Simulation summary

BiSbTe3 in Cm / r2SCAN+rVV10 / theoretical minimum vertical band gap 0.242 eV
TiRh in P4/mmm, -3% biaxial strain in the (110) plane / DFT (PBE) / εzz (z normal to the (110) plane) 3.848 %
CdMgSe2 in P3m1 / DFT (PBEsol) / average volume per atom 27.1 Å³/atom
CaLaPd4Ge4 in C2/m / PET-OMat-S (machine-learned potential) / G_VRH 29.84 GPa / VRH Young's modulus 80.62 GPa
wurtzite gallium nitride in P6_3mc, +3% biaxial strain in the (11-20) plane / GFN1-xTB (tight binding) / lowest q = 0 optical phonon frequency ν_opt (minus sign if imaginary) 98.58 1/cm
Al3NiN in Pm-3m / SevenNet-l3i5 (machine-learned potential) / average volume per atom 11.9 Å³/atom
Ti2VCu3 in P3m1, at 2 GPa / DFT (r2SCAN) / average DOS within approximately ±0.2 eV of the Fermi level 0.923 states/eV per atom
Sn5Ge4Pb in R3m / DFT (PBEsol) / theoretical Eg 0.00 eV
Cu12Sn3Sb in Pmm2 / LAK (remark: doubtful: it includes the strain energy of another functional's geometry) / E_form 0.09 eV per atom
NaBH4 (sodium borohydride) in P4_2/nmc / DFT (PBEsol) / K0 24 GPa; vs expt.: bulk modulus = 22.2 GPa (tetragonal)
Sr3Ti2NbO9 in P4/mmm / DFT (PBE) / average volume per atom 12.7 Å³/atom
MnSbSe2I in C2/m, +3% biaxial strain in the (001) plane / MACE-MPA-0 (machine-learned potential) / strain-induced change in total energy 7.625 meV/atom / ⟨σ∥⟩ (tension positive) 1.371 GPa
MgSiO3 (magnesium metasilicate) in C2/m, +1.5% biaxial strain in the (100) plane / MACE-MPA-0 (machine-learned potential) / average volume per atom 10.5 Å³/atom; vs expt.: unstrained MgSiO3 (Pbca): volume = 10.42 Å³/atom (diffraction)
CsCl-type ZrRu, at 3 GPa / DFT (PBE) / average volume per atom 17.1 Å³/atom; vs expt.: ZrRu (Pm-3m) at ambient pressure: volume = 17.21 Å³/atom (diffraction)
Ti3NbN4 in R-3m, +1.5% biaxial strain in the (0001) plane / DFT (PBEsol) / εzz (z normal to the (0001) plane) -1.201 %
CoNi3B2 in C2, -3.6% biaxial strain in the (100) plane / MACE-MPA-0 (machine-learned potential) / average volume per atom 8.5 Å³/atom